Computed values

* TiHfO4 (Cmmm): GLLB-SC computed E_gap 4.27 eV [measured: TiHfO4 (orthorhombic, Pbcn): optical gap = 3.42 eV (nanostructure, nanocrystalline sputtered film, allowed indirect transition, optical transmission)]
* AgAsClTl (P3m1, no. 156), at 2 GPa: rev-vdW-DF2 computed E_gap 0.00 eV
* B2FeNi (I-4m2, no. 119), biaxially strained by +1.2% in the (100) plane: vdW-DF-C09 computed E_gap 0.00 eV
* GaGe2InTe5 (P3m1, no. 156): revTPSS computed E_gap 0.00 eV
* GaInS3 (Cm, no. 8): GW (G0W0@PBE) computed E_gap 1.90 eV [measured: GaInS3 (P61): band gap = 2.73 eV (imaging spectroscopic ellipsometry)]
* AlAs3Ga2 (P3m1, no. 156), biaxially strained by -1.2% in the (0001) plane: GLLB-SC computed E_gap 1.40 eV
* LiNbO2S (Cc, no. 9), biaxially strained by +1.5% in the (001) plane: HSE06@PBE computed E_gap 1.76 eV
* NbO8Rb3 (I-42m, no. 121), biaxially strained by -1% in the (100) plane: revTPSS computed E_gap 2.99 eV